{"compound": "orthorhombic TiCu6Al", "space_group": "Pmm2, #25", "system": "neutral Cu on the Al site, 32-atom supercell, referenced to the pure elements", "method": "DFT-PBEsol", "defect formation energy [eV]": 0.96}
{"compound": "monoclinic ordered Zr0.25Ti0.75O2", "space_group": "P2, #3", "system": "neutral Ti-site vacancy (site 1 of 3), 24-atom supercell", "method": "DFT-PBEsol", "total spin magnetic moment of the cell [μB]": 4, "largest atomic spin magnetic moment [μB]": 0.636}
{"compound": "trigonal MoSiC2", "space_group": "P3m1, #156", "method": "DFT-PBE", "formation enthalpy [eV per atom]": 0.25}
{"compound": "tetragonal Ga2AlP3", "space_group": "I-4m2, #119", "system": "(100)-oriented surface, film 7.7 angstroms in thickness", "method": "PBEsol+D3(BJ)", "ionisation energy [eV]": 5.50}
{"compound": "tetragonal ordered YSc0.5In0.5N2", "space_group": "P4mm, #99", "system": "C incorporated on the N sublattice (next to 4 In, 1 Sc and 1 Y), 1/16 substitution", "method": "DFT-PBEsol", "ΔE_sub [eV]": 3.42}
{"compound": "rutile VO2", "space_group": "P42/mnm, #136", "system": "Cr incorporated on the vanadium sublattice, doped with 25% chromium", "method": "DFT-r2SCAN", "D(E) averaged from about 0.4 eV below to about 0.4 eV above E_F [states/eV per atom]": 0.333, "spin polarisation near the Fermi level [%]": 98.28, "total spin magnetic moment of the cell [μB]": 5, "largest atomic spin magnetic moment [μB]": 2.700}
{"compound": "orthorhombic AgTaS3", "space_group": "Cmcm, #63", "system": "Mo incorporated on the Ta sublattice, 1/6 substitution", "method": "DFT-r2SCAN", "length of lattice vector a [Å]": 3.357, "unit cell dimension b [Å]": 14.19, "unit-cell parameter c [Å]": 7.757, "avg. dopant–NN distance (8 neighbors) [Å]": 2.542, "relative variation of the volume per atom [%]": -0.840}
{"compound": "monoclinic ordered Hf0.5Ti0.5O2", "space_group": "C2/m, #12", "system": "(001)-oriented surface, film 21.6 angstroms in thickness", "method": "DFT-PBE", "calculated VBM–CBM gap [eV]": 2.56, "experiment": "Hf0.5Ti0.5O2 (orthorhombic, Pbcn): optical gap 3.42 eV (nanostructure, nanocrystalline sputtered film, allowed indirect transition, optical transmission)"}
{"compound": "trigonal ordered Mg0.5Zn0.5Te", "space_group": "P3m1, #156", "system": "(11-20)-oriented surface, film 4.4 angstroms in thickness", "method": "DFT-PBEsol", "surface energy [J m⁻²]": 0.28}
{"compound": "monoclinic HfVO4", "space_group": "P21, #4", "system": "(001)-oriented surface, film 14.9 angstroms in thickness", "method": "DFT (LDA)", "WF [eV]": 3.02}
{"compound": "cubic ordered Na0.5Li0.5Ag3I4", "space_group": "F-43m, #216", "method": "PBE+D3(BJ)", "average electron effective mass [mₑ]": 0.22}
{"compound": "rhombohedral InAlO3", "space_group": "R32, #155", "system": "N incorporated on the O sublattice (next to 2 Al and 2 In), 1/24 substitution", "method": "DFT (LDA)", "total spin magnetic moment of the cell [μB]": 1, "largest atomic spin magnetic moment [μB]": 0.739}
{"compound": "orthorhombic Ga2AlAs3", "space_group": "Cmc21, #36", "method": "PET-OMAD-S (machine-learned potential)", "compression modulus [GPa]": 67}
{"compound": "monoclinic ordered HgSe0.4Te0.6", "space_group": "C2, #5", "system": "(100)-oriented surface, film 5.1 angstroms in thickness", "method": "DFT-PBE", "remark": "doubtful: the cells may differ in a second way, such as a distortion that only some of them made, so their differences needn't come from the stated change", "electron affinity (EA) [eV]": 3.85}
{"compound": "monoclinic ZrVAs2Cl2", "space_group": "Pm, #6", "system": "isolated sheet, 1-layer-thick film", "method": "PBE+D3(BJ)", "energy of cleavage [J m⁻²]": 0.45}
{"compound": "tetragonal InBi", "space_group": "P4/nmm, #129", "system": "(100)-oriented surface, film 14.9 angstroms in thickness", "method": "DFT-PBEsol", "D(E) averaged from about 0.2 eV below to about 0.2 eV above E_F [states/eV per atom]": 0.440}
{"compound": "rhombohedral ordered AlP0.25As0.5Sb0.25", "space_group": "R3m, #160", "system": "Ge incorporated on the Sb sublattice, 1/4 substitution", "method": "DFT-HSE06", "remark": "doubtful", "total spin magnetic moment of the cell [μB]": 0.000, "largest atomic spin magnetic moment [μB]": 0.000}
{"compound": "HfZr5N6", "space_group": "C2/m", "system": "(010) surface, 9.6 Å film", "method": "DFT-PBEsol", "D(E) averaged from about 0.2 eV below to about 0.2 eV above E_F [states/eV per atom]": 0.325}
{"compound": "Hf2ZrSnO8", "space_group": "Cm", "method": "optB88-vdW", "formation enthalpy [eV per atom]": -3.28}
{"compound": "monoclinic TiGeSi", "space_group": "C2/c, #15", "system": "(001)-oriented surface, film 8.6 angstroms in thickness", "method": "revPBE", "remark": "doubtful: it includes the strain energy of another functional's geometry", "surface energy [J m⁻²]": 1.52}
{"compound": "monoclinic GaBAl6N8", "space_group": "Cm, #8", "method": "PET-OMAD-S (machine-learned potential)", "formation enthalpy [eV per atom]": -1.25}
{"compound": "rhombohedral ordered Ba0.5Sr0.5F2", "space_group": "R-3m, #166", "system": "(11-20)-oriented surface, film 8.6 angstroms in thickness", "method": "DFT-PBEsol", "surface energy [J m⁻²]": 0.61}
{"compound": "Ti8Si7Ge", "space_group": "C2/m", "system": "neutral Si vacancy (site 4 of 5), 32-atom cell", "method": "DFT-PBEsol", "D(E) averaged from about 0.4 eV below to about 0.4 eV above E_F [states/eV per atom]": 0.673}
{"compound": "orthorhombic ordered Al0.25Ga0.75As0.75Sb0.25", "space_group": "Pmm2, #25", "method": "rSCAN", "direction-averaged hole mass m_h (harmonic mean) [mₑ]": 0.277}
{"compound": "FeB-type TiSi", "space_group": "Pnma, #62", "method": "DFT-PBEsol", "length of lattice vector a [Å]": 6.454, "unit cell dimension b [Å]": 3.621, "unit-cell parameter c [Å]": 4.964, "crystal density [g/cm³]": 4.349, "average nearest-neighbour interatomic distance [Å]": 2.467, "minimum atomic pair distance r_min [Å]": 2.391, "experiment": "a = 6.55, b = 3.64, c = 4.99 Å (published cell of synthetic TiSi, on the paper's own axes), density 4.34 g/cm³ (orthorhombic, printed as specific gravity)"}
{"compound": "orthorhombic HfZr2Ni3Sn3", "space_group": "Imm2, #44", "method": "DFT-PBEsol", "formation enthalpy [eV per atom]": -0.70}
{"compound": "orthorhombic PtSi", "space_group": "Pnma, #62", "system": "(001)-oriented surface, film 11.8 angstroms in thickness", "method": "DFT-PBEsol", "average nearest-neighbour interatomic distance [Å]": 2.404, "slab thickness d between the centres of the outermost atoms [Å]": 10.81, "minimum atomic pair distance r_min [Å]": 2.367}
{"compound": "bcc Fe", "system": "(001)-oriented surface, film 8.5 angstroms in thickness", "method": "EAM (force field)", "surface energy [J m⁻²]": 2.46, "experiment": "Fe (δ, Im-3m): mean surface energy 2.08 J/m² (at the melting point)"}
{"compound": "orthorhombic ordered Si0.5Ge0.5", "space_group": "Imm2, #44", "system": "Sb incorporated on the Ge sublattice (next to 3 Ge and 1 Si), biaxial ε_∥ = -1% in (001) ∥ {10-10}_hex of the parent lattice, 1 of every 16", "method": "DFT-PBE", "length of lattice vector a [Å]": 3.913, "unit cell dimension b [Å]": 12.92, "unit-cell parameter c [Å]": 6.977, "avg. dopant–NN distance (4 neighbors) [Å]": 2.612, "relative variation of the volume per atom [%]": 1.407}
{"compound": "rhombohedral CdS", "space_group": "R3m, #160", "system": "Au incorporated on the Cd sublattice, doped at 1 in 16, biaxially strained by -0.75% in the (111) plane", "method": "DFT-r2SCAN", "ΔE_sub [eV]": 2.78}
{"compound": "GeSb2STe3", "system": "neutral Sb on the S site in a sheet, 28-atom supercell", "method": "revTPSS", "remark": "doubtful", "WF [eV]": 4.57}
{"compound": "monoclinic TiSnSe4", "space_group": "P2/m, #10", "method": "PBE+D3(BJ)", "formation enthalpy [eV per atom]": -0.68}